Compound; Symmetry; System; Theory; Remark; Result; measured
GaAl₃N₃As; Pm; -; r2SCAN; -; "lattice constant a 5.368 Å; lattice constant b 3.322 Å; lattice constant c 5.894 Å; density 4.228 g/cm³; mean distance to the nearest neighbour 1.963 Å; β of the conventional cell 90.69 °"; -
Nb₂WCN₂; Pm; -; r2SCAN; -; density of states within about 0.4 eV of the Fermi level 0.163 states/eV per atom; -
Sc₂RuNi; P4/mmm; at 10 GPa; vdW-DF3-opt2; -; volume 14.8 Å³ per atom; -
ordered GeS₀.₂Se₀.₈; I4/mmm; -; r2SCAN; -; energy of formation -0.13 eV per atom; -
YZnAsO; P4/nmm; on the lattice of LaZnAsO; HSE06; -; calculated band gap 1.68 eV; unstrained YZnAsO (P4/nmm): band gap = 1.9 eV (optical)
ZnCd₂; Fm3̄m; -; r2SCAN+rVV10; doubtful; "density of states within about 0.2 eV of the Fermi level 0.331 states/eV per atom; mean Fermi velocity 13.53 10⁵ m/s"; -
WO₃; P4̄2₁m; -0.75% biaxial strain in the (001) plane; HSE06; -; calculated band gap 2.33 eV; unstrained WO3 (phase not stated): band gap = 2.8 eV (orthorhombic)
Ti₄Ru; R3̄m; -; HISS; -; bulk modulus 168 GPa; -
tetragonal SiS₂; I4̄2d; -; r2SCAN; -; "lattice constant a 5.545 Å; lattice constant c 8.696 Å; density 2.291 g/cm³; mean distance to the nearest neighbour 2.136 Å; mean distance from S to its 2 nearest neighbours 2.136 Å"; "a = 5.42, c = 8.718 Å (X-ray diffraction); SiS2 (orthorhombic, Ibam): density = 2.02 g/cm³"
HfTiCu; I4mm; +3% uniaxial strain along [100]; PBEsol; without LO-TO splitting; top optical phonon 243 cm⁻¹; -
CsNO3; Pmmn; +2% biaxial strain in the (100) plane; PBEsol; -; static permittivity 7.3; unstrained CsNO3 (phase not stated): static permittivity = 8.3 (single crystal, along c, 298 K, at 500 kHz)
GaAlBP₃; Imm2; -; PBEsol; doubtful; "mean electronic relative permittivity 10.33; long-wavelength refractive index (mean over directions) 3.214"; -
CaMgSi; F4̄3m; -; r2SCAN; -; "lattice constant a 6.737 Å; density 2.008 g/cm³; mean distance to the nearest neighbour 2.917 Å"; -
LaRu₂GeP; I4mm; -1% biaxial strain in the (001) plane; r2SCAN; -; lowest optical phonon at the zone centre (negative if imaginary) 112.6 cm⁻¹; -
CaSn₂; P3̄m1; +3% uniaxial strain along [11-20]; optPBE-vdW; -; lowest optical phonon at the zone centre (negative if imaginary) 122.8 cm⁻¹; -
Hf2CO; I41/amd; -; SevenNet-l3i5 (machine-learned potential); -; "elastic constant C44 84.41 GPa; Poisson's ratio (Hill average) 0.315; longitudinal speed of sound in a polycrystal 5.547 km/s; transverse speed of sound in a polycrystal 2.885 km/s; elastic Debye temperature 419.8 K"; -